Calculated properties

According to r²SCAN+D3(BJ), C17H15NO4 in P1 (+1% biaxial strain in the (001) plane) has a computed direct band gap of 2.676 eV.
According to TASK, Rb₂BaZn₂S₄ in C2/m has a computed direct band gap of 3.830 eV.
According to DFT-HSE06, Ag₃AuHg₂O₈ in P1̄ (-2% axial strain in the [100] direction) has a computed direct band gap of 1.976 eV, an E_strain of 1.877 meV/atom and an axial stress under uniaxial loading (tensile positive) of -2.142 GPa.
At the rev-vdW-DF2 level, ruthenium(VIII) oxide in C2/c (biaxial ε_∥ = +2%, (001) plane) shows a computed direct band gap of 2.406 eV.
At the LAK level, YSc₂Ga₂N₅ in R3m shows a computed direct band gap of 2.030 eV.
According to DFT-HSE06, beta-mercuric sulfide ((001) plane strained biaxially by +1.5%, remaining dimensions unchanged) has a computed direct band gap of 0.329 eV. Experiment gives HgS (F-43m) an optical gap of 0.54 eV (film, absorption edge from transmission and reflection).
At the SCAN level, ordered In₀.₅Al₀.₅Sb₀.₅As₀.₅ in P3m1 shows a computed direct band gap of 0.205 eV.
At the RS-DDH level, C₁₀H₁₀F₆IN₂P in C2/m shows a computed direct band gap of 6.521 eV.
At the DFT-HSE06 level, Si₄SO₇ in R3 shows a computed direct band gap of 4.374 eV.
According to DFT-r2SCAN, Pb₃CdS₄ in P4̄3m has a computed direct band gap of 1.549 eV.
At the DFT-PBEsol level, K4Li2AlGaP4 in I222 (+1.5% biaxial strain in the (001) plane, other dimensions held) shows a computed direct band gap of 1.762 eV.
According to DFT (LDA), coesite (silicon dioxide) has a computed direct band gap of 5.877 eV. When SiO2 (P42/mnm) is measured, the optical gap is 8.75 eV (single crystal, 290 K, optical absorption threshold).
At the evGW0@PBEsol level, La₄Cu₄O₄SSe₃ in P4mm (uniaxial ε_[110] = +1.6%, ε_⊥ = 0) shows a computed direct band gap of 2.700 eV.
At the M11 level, YClAt₂ in R3m (fixed LaClAt₂ cell) shows a computed direct band gap of 7.241 eV.
At the DSH level, C₁₂H₂₄N₂Te₂ in P1̄ shows a computed direct band gap of 3.045 eV.
At the GW (G0W0 from r²SCAN) level, Ga₂BPAs₂ in Imm2 (biaxial ε_∥ = +1%, (001) plane) shows a computed direct band gap of 1.323 eV.
According to M08-SO, MgAg₂SiTe₄ in I4̄2m (uniaxial ε_[110] = -1.5%, ε_⊥ = 0) has a computed direct band gap of 3.010 eV.
At the PBE0 level, ordered Mg₀.₂₅Cd₀.₇₅S₀.₂₅Te₀.₇₅ in P3m1 shows a computed direct band gap of 2.268 eV.
According to DFT-HSE06, Sr₄Hf₃O₁₀ in I4/mmm (under an applied pressure of 15 GPa) has a computed direct band gap of 5.546 eV.
At the HSE06@PBE level, ordered MgSi₀.₅Ge₀.₅O₃ in P1 (uniaxial ε_[001] = +1.5%, ε_⊥ = 0) shows a computed direct band gap of 2.501 eV.
At the DFT-HSE06 level, ordered Cd₀.₅Hg₀.₅S in Pna2₁ (biaxial ε_∥ = +0.75%, (001) plane) shows a computed direct band gap of 1.290 eV, a harmonic mean of the directional hole effective masses of 0.312 m_0, an E_strain of 0.883 meV/atom and an avg. in-plane stress (+ = tension) of 0.733 GPa.
At the HSE12s level, MgPb2Zn3Te6 in P3m1 (on the lattice of MgHg2Zn3Te6) shows a computed direct band gap of 1.268 eV.
According to revPBE0, C2Cl16Si6 in P-1 (at 4.5 GPa) has a computed direct band gap of 6.632 eV.
According to DFT-r2SCAN, beta-silver gallate has a computed direct band gap of 0.740 eV. When it is measured, the band gap is 2.2 eV (powder).